First-principles data

hybrid DFT (HSE06) predicts that orthorhombic SrCuInS3 in Cmcm has a calculated VBM–CBM gap of 1.6 eV.
DFT (LDA) predicts that monoclinic C8H10Sb2 in P21/c (remark: doubtful: the gap is so narrow that the bands may be crossed or inverted) has a calculated VBM–CBM gap of 0.1 eV.
SCAN+rVV10 gives orthorhombic Ti4ReCo in Cmmm a calculated VBM–CBM gap of 0.0 eV.
DFT (LDA) gives trigonal ZrNbSe2Te2 in P3m1 a calculated VBM–CBM gap of 0.0 eV.
Experimentally, N2 (Pa-3) has an optical gap of 8.5 eV (film, 6 K, VUV absorption). vdW-DF predicts that α-nitrogen in Pa-3 has a calculated VBM–CBM gap of 7.0 eV.
SCAN gives AgTaO3 in C2/m (at 3 GPa) a calculated VBM–CBM gap of 2.1 eV.
hybrid DFT (HSE06) predicts that tetragonal Cd5OTe4 in I-4m2 has a calculated VBM–CBM gap of 1.2 eV.
Measurements on unstrained PdIn (B2, Pm-3m) find a band gap of 0 eV (a metal, no gap). GW (G0W0@PBE) gives B2 PdIn (-3% biaxial strain in the (111) plane) a calculated VBM–CBM gap of 0.0 eV.
rev-vdW-DF2 predicts that hexagonal Pd2Sn3 in P63/mmc has a calculated VBM–CBM gap of 0.0 eV.
hybrid DFT (HSE06) gives rhombohedral ordered HgSe0.8Te0.2 in R3m (-1.5% biaxial strain in the (0001) plane) a calculated VBM–CBM gap of 0.0 eV.
hybrid DFT (HSE06) gives InSbS2 in P4/mmm a calculated VBM–CBM gap of 0.0 eV.
DSH predicts that monoclinic C4H9PO4Se in Pc has a calculated VBM–CBM gap of 7.0 eV.
DFT-PBEsol gives Co4Pd3Ni3 in P3m1 a calculated VBM–CBM gap of 0.0 eV.
HISS predicts that MoB4 in Immm has a calculated VBM–CBM gap of 0.0 eV.
HISS predicts that orthorhombic BaCr2O5 in Pmmn has a calculated VBM–CBM gap of 3.9 eV.
GW (G0W0@r2SCAN) predicts that trigonal Sc2Ge2O5 in P-3m1 has a calculated VBM–CBM gap of 1.6 eV.
rVV10 predicts that WTe3 in Cmcm (+3.6% shear strain between [001] and [100]) has a calculated VBM–CBM gap of 0.0 eV.
Measurements on unstrained AuSn (B8_1, P63/mmc) find a band gap of 0 eV (a metal, no gap). MVS predicts that δ-AuSn (+1% biaxial strain in the (0001) plane) has a calculated VBM–CBM gap of 0.0 eV.
vdW-DF2 gives ZrNAt in Pmmn a calculated VBM–CBM gap of 0.9 eV.
RS-DDH gives rhombohedral KAgC2N2 in R-3m a calculated VBM–CBM gap of 6.5 eV.
hybrid DFT (HSE06) gives tetragonal Sr4Hf3O10 in I4/mmm a calculated VBM–CBM gap of 5.2 eV.
DFT (r2SCAN) gives monoclinic Hf3CN2 in C2/m (C2/m order with 50% unlike pairs) a calculated VBM–CBM gap of 0.0 eV.
In the lab, CrSi (P213) shows a band gap of 0 eV (metallic, no gap). PBEsol+DMFT gives cubic chromium monosilicide in P213 a calculated VBM–CBM gap of 0.0 eV.
HISS predicts that orthorhombic Fr9SbP2 in Immm has a calculated VBM–CBM gap of 0.6 eV.
hybrid DFT (HSE06) predicts that trigonal Lu3Cu3SeS5 in P31m (+3% shear strain between [1-100] and [11-20]) (remark: doubtful: the k-points may have missed a band edge, or a crossing of bands) has a calculated VBM–CBM gap of 2.4 eV.
DFT-PBEsol predicts that hexagonal LaAuSi in P63mc has a calculated VBM–CBM gap of 0.0 eV.
hybrid DFT (HSE06) gives tetragonal NbNiNO in P4/nmm a calculated VBM–CBM gap of 0.0 eV.
In the lab, unstrained CdSnO3 (perovskite) shows a band gap of 3.0 eV. hybrid DFT (HSE06) predicts that rhombohedral cadmium metastannate in R-3c (-2% biaxial strain in the (0001) plane) has a calculated VBM–CBM gap of 2.7 eV.
PBEsol+DMFT predicts that rhombohedral WRu4NiAl2 in R-3m (+1.2% biaxial strain in the (10-10) plane) has a calculated VBM–CBM gap of 0.0 eV.
hybrid DFT (HSE06) predicts that Sn3PtS7Te in R3m (+3% uniaxial strain along [0001], other dimensions held) has a calculated VBM–CBM gap of 1.2 eV.
RS-DDH predicts that NO2 in P-1 has a calculated VBM–CBM gap of 6.6 eV.
HSEsol predicts that hexagonal LaSeH in P-6m2 has a calculated VBM–CBM gap of 2.5 eV.